TiO(SO4) (Pnma): theory against experiment

Volume
- calculated, r2SCAN+rVV10: 13.62 Å³/atom
- calculated, MACE-MPA-0+D3(BJ) (machine-learned potential): 14 Å³/atom
- calculated, HSEsol: 13.41 Å³/atom
- calculated, CHGNet 0.3.0 (machine-learned potential): 14.08 Å³/atom
- calculated, PET-OMAD-S (machine-learned potential): 13.73 Å³/atom
- calculated, SevenNet-l3i5 (machine-learned potential): 14.12 Å³/atom
- calculated, r2SCAN meta-GGA: 13.73 Å³/atom
- calculated, SevenNet-0 (machine-learned potential): 14.15 Å³/atom
- calculated, DFT (PBE): 14.15 Å³/atom
- calculated, PET-OMAD-S+D3(BJ) (machine-learned potential): 13.55 Å³/atom
- calculated, rSCAN: 13.63 Å³/atom
- calculated, DFT (PBEsol): 13.74 Å³/atom
- calculated, TPSS: 14.07 Å³/atom
- calculated, HSE06 hybrid DFT: 13.66 Å³/atom
- lab: 12.95 Å³/atom (298 K, diffraction)